DFT results

With r²SCAN, we obtain for rhombohedral ytterbia [R-3c, rhombohedral] a volume of 13.8 Å³/atom. When Yb2O3 (Ia-3) is measured, the volume is 14.18 Å³/atom (diffraction). Calculations on orthorhombic BaV3Sb5 [Cmmm, orthorhombic] with r²SCAN yield a volume of 26.3 Å³/atom.